- FeB-type titanium monosilicide, +1% equibiaxial strain in (001): SevenNet-l3i5 (machine-learned potential) lowest optical phonon at the zone centre (negative if imaginary) 157.8 cm⁻¹
- Cd6 Se3 Te4 Zn1 (R3m): Stillinger-Weber (force field) (remark: without LO-TO splitting) highest zone-center phonon frequency 289 cm-1
- Ru5Al (P-6m2): DFT-r2SCAN phonon-limited resistivity at 300 K 13.2 μΩ cm
- ZrRu2Sn (Fm-3m), -1% biaxial strain in the (001) plane: DFT-HSE06 lowest optical phonon at the zone centre (negative if imaginary) 191.2 cm⁻¹
- Hg3CdSeTe3 (Pmm2): Stillinger-Weber (force field) volume 32.3 Å³/atom
- Al4 Cu1 Ir2 Ru1 (P4mm): r²SCAN+D3(BJ) density of states within about 0.2 eV of the Fermi level 0.224 states/eV per atom
- Ba2 Ca1 Ru1 S6 (I4/m): SevenNet-l3i5 (machine-learned potential) (remark: without LO-TO splitting) highest zone-center phonon frequency 321 cm-1
- chalcopyrite ZnGeAs2 (I-42d): DFT-PBEsol formation energy -0.13 eV/atom; vs experimental value: formation enthalpy -73.2 kJ/mol, or -0.19 eV/atom
- F1 Li1 Pb1 Te1 (P4/nmm), 6 GPa: WC calculated band gap 0.89 eV
- Co5In3 (Im-3m): MACE-MPA-0 (machine-learned potential) shear modulus (Hill average) 59.21 GPa, Young's modulus (Hill average) 155.8 GPa, elastic constant C11 176.7 GPa, elastic constant C12 122.7 GPa, elastic constant C44 99.39 GPa, highest zone-centre vibration of the computed cell 249.3 cm⁻¹
- Al2 Co3 V1 (P4/mmm): DFT-r2SCAN density 6.708 g/cm³, mean distance to the nearest neighbour 2.455 Å, lattice constant a 2.841 Å, lattice constant c 8.639 Å, mean distance from the V site to its 14 nearest neighbours 2.625 Å
- Al1 In1 N4 Sc2 (P3m1): DFT-r2SCAN lattice constant a 3.452 Å, lattice constant c 10.62 Å, density 4.358 g/cm³, mean distance to the nearest neighbour 2.027 Å, shortest distance from In to its first shell of neighbours 2.121 Å, longest distance from In to its first shell of neighbours 2.203 Å
- B2 YAg: DFT-HSE06 volume 24.2 Å³/atom; vs experimental value: volume 23.70 Å³/atom (diffraction)
- Cr1 Fe1 Pt2 (I-4m2): DFT-PBEsol volume 13.5 Å³/atom
- ordered Cd0.5Zn0.5S (R3m), applied [0001]–[11-20] shear of +1.5%: DFT-PBEsol (remark: doubtful) static dielectric constant 9.7
- Co7 Ge1 (Fm-3m): DFT-r2SCAN density of states within about 0.2 eV of the Fermi level 0.681 states/eV per atom, spin polarisation near the Fermi level -48.74 %, largest spin moment on one atom 1.871 μB
- hcp iridium (P6_3/mmc), +2.4% equibiaxial strain in (11-20): GFN1-xTB (tight binding) (remark: doubtful) volume 15.6 Å³/atom; vs experimental value: unstrained Ir (Fm-3m): volume 14.15 Å³/atom (diffraction)
- Ga2 Ge1 S1 (I-42d), 4 GPa: DFT-HSE06 calculated smallest direct gap 1.863 eV
- Bi1 F6 K1 Na1 Rb1 (F-43m): SevenNet-l3i5 (machine-learned potential) volume 18.9 Å³/atom
- Ag1 In1 O4 Sn1 (I-4): SevenNet-0 (machine-learned potential) formation energy -1.10 eV/atom
- ordered W2.5Mo0.5Si (P-4m2), using the V5MoSi2 cell parameters: DFT-r2SCAN mean distance to the nearest neighbour 2.424 Å, mean distance from the W site to its 14 nearest neighbours 2.738 Å
- Ga1 Ir1 Sr1 Ti1 (F-43m): DFT (LDA) (remark: doubtful) mean electron effective mass 0.88 m_e
- Sc3GaO6 (P-3m1): SevenNet-l3i5 (machine-learned potential) formation energy -2.93 eV/atom
- VPdNi2Ge2 (P4mm), at 10 GPa: PET-OMAD-S (machine-learned potential) lowest optical phonon at the zone centre (negative if imaginary) 93.52 cm⁻¹